DFT results

Calculations on Sr6SiN2S in P4/mmm with PET-MAD-S 1.6 (machine-learned potential) yield a mean atomic volume of 26.3 Å3/atom. In experiments on KBr (Fm-3m), the volume is 35.69 Å³/atom (diffraction). Calculations on rock-salt KBr in No. 225 with r2SCAN yield a mean atomic volume of 36.1 Å3/atom. Calculations on TlGaSeTe in P4mm (at 2 GPa) with PET-OMAD-S (machine-learned potential) yield a mean atomic volume of 23.7 Å3/atom. With PBE+D4, we obtain for ordered AlP0.5As0.5 in No. 160 a mean atomic volume of 21.5 Å3/atom.